{"compound": "Mo2Ni", "space_group": "P-3m1, trigonal", "method": "SevenNet-0 (machine-learned potential)", "enthalpy of formation [eV atom⁻¹]": 0.01}
{"compound": "SeTe3W2", "space_group": "P-6m2, hexagonal", "system": "ordering with P3m1 symmetry, 0% of pairs unlike", "method": "LDA", "remark": "doubtful: it includes the strain energy of another functional's geometry", "enthalpy of formation [eV atom⁻¹]": -0.20}
{"compound": "epsilon-Bi2O3", "space_group": "Pccn", "system": "+0.5% biaxial strain in the (100) plane", "method": "PBE+D3", "cell volume per atom [A^3/atom]": 18.7, "measured": "unstrained Bi2O3 (Pccn): volume 17.62 Å³/atom (293 K, diffraction)"}
{"compound": "hcp Zn", "space_group": "P63/mmc", "method": "r2SCAN+rVV10", "cell volume per atom [A^3/atom]": 14.2, "measured": "volume 15.21 Å³/atom (diffraction)"}
{"compound": "AuCu5I6", "space_group": "P3m1", "system": "+2% biaxial strain in the (11-20) plane, other dimensions held", "method": "PBEsol", "average of the two in-plane principal stresses (tension taken as positive) [GPa]": 1.954}
{"compound": "CoGe4Pt3", "space_group": "Pm, monoclinic", "method": "PBE", "shortest Ge–X distance (X in the first shell) [angstrom]": 2.419, "longest Ge bond length in the first coordination shell [angstrom]": 2.906}
{"compound": "BiSb3Se3Te3", "system": "ultrathin sheet, uniaxial ΔL/L_0 = +1% along the in-plane direction orthogonal to a shortest lattice vector", "method": "HSE06@PBE", "computed minimum direct energy gap [eV]": 1.482}
{"compound": "Nb3Sb", "space_group": "Pm-3n, cubic", "method": "optB88-vdW", "density of states within about 0.2 eV of the Fermi energy [states/eV per atom]": 0.643}
{"compound": "MoPt2W", "space_group": "Pm, monoclinic", "system": "uniaxially strained by +3% along [001]", "method": "PBEsol", "cell volume per atom [A^3/atom]": 15.2}
{"compound": "C6Mo3NbW2", "space_group": "P3m1, trigonal", "method": "WC", "density of states within about 0.4 eV of the Fermi energy [states/eV per atom]": 0.288}
{"compound": "C2Mo3O4Ti3", "space_group": "P-3m1, trigonal", "system": "lattice parameters set to Ti3Mo3C2N4 values", "method": "LDA", "remark": "doubtful: the average over energy may be far from the value at the Fermi level itself, and can even change the other way", "density of states within about 0.4 eV of the Fermi energy [states/eV per atom]": 0.508}
{"compound": "CaO3Sn", "space_group": "Pm-3m, cubic", "system": "lattice parameters set to CaTiO3 values", "method": "WC", "electron effective mass [m_0]": 0.28}
{"compound": "ε-FeSi-type NiSi", "system": "(001) biaxial strain, ε = +1%", "method": "PBE", "ρ_calc [g/cc]": 6.197, "avg. NN distance r_NN [angstrom]": 2.375, "shortest Si–X distance (X in the first shell) [angstrom]": 2.375, "longest Si bond length in the first coordination shell [angstrom]": 2.468, "out-of-plane strain normal to (001) [%]": -1.449, "measured": "unstrained NiSi (B31 (MnP type), Pnma): density 5.86 g/cm³"}
{"compound": "BaSi2", "space_group": "P6/mmm, hexagonal", "system": "at 1.5 GPa", "method": "PBEsol", "cell volume per atom [A^3/atom]": 23.6, "measured": "BaSi2 (P6/mmm) at ambient pressure: volume 26.87 Å³/atom (diffraction)"}
{"compound": "Ge3HfO8", "space_group": "Cmmm, orthorhombic", "method": "PBEsol", "ρ_calc [g/cc]": 7.126, "avg. NN distance r_NN [angstrom]": 1.915, "length of lattice vector a [angstrom]": 6.343, "lattice parameter b [angstrom]": 6.463, "c [angstrom]": 5.962, "average distance from the Hf site to its 6 nearest neighbors [angstrom]": 2.042}
{"compound": "O5PW", "space_group": "Pnma, orthorhombic", "method": "PBEsol", "cell volume per atom [A^3/atom]": 14.2, "measured": "O5PW (Pna21): volume 13.67 Å³/atom (diffraction)"}
{"compound": "WZ AlAs", "system": "under biaxial strain of +3% in the (0001) plane, other dimensions fixed", "method": "revPBE+D3(BJ)", "lowest optical phonon frequency at Γ (imaginary shown as negative) [cm^-1]": 71.36}
{"compound": "HgS6Zn5", "space_group": "P3m1, trigonal", "method": "r2SCAN", "computed minimum direct energy gap [eV]": 1.472}
{"compound": "AlO4Ta", "space_group": "Cmc2_1, orthorhombic", "method": "PBEsol", "longest Ta bond length in the first coordination shell [angstrom]": 2.023}
{"compound": "Hf2S5SeTi", "system": "ultrathin sheet", "method": "HSE06", "computed minimum direct energy gap [eV]": 1.266}
{"compound": "InNaO", "space_group": "P4/mmm", "method": "PBEsol", "ρ_calc [g/cc]": 5.135, "avg. NN distance r_NN [angstrom]": 2.270, "length of lattice vector a [angstrom]": 3.346, "c [angstrom]": 4.444, "average distance from the Na site to its 2 nearest neighbors [angstrom]": 2.366}
{"compound": "BiCl2PrTe2", "space_group": "P4mm, tetragonal", "system": "uniaxially strained by +1% along [110]", "method": "HSE03", "remark": "doubtful: the cells may be in different spin or electronic states, so their differences needn't come from the stated change", "computed electronic band gap [eV]": 1.40}
{"compound": "HfSi3O8", "space_group": "R3m", "method": "PBEsol", "ρ_calc [g/cc]": 2.731, "avg. NN distance r_NN [angstrom]": 1.639, "length of lattice vector a [angstrom]": 5.440, "c [angstrom]": 27.81, "average distance from the Hf site to its 4 nearest neighbors [angstrom]": 1.900}
{"compound": "Mg2O3Zn", "space_group": "P-3m1, trigonal", "method": "r2SCAN", "remark": "without LO-TO splitting", "highest-frequency Γ mode without LO–TO splitting [cm^-1]": 635}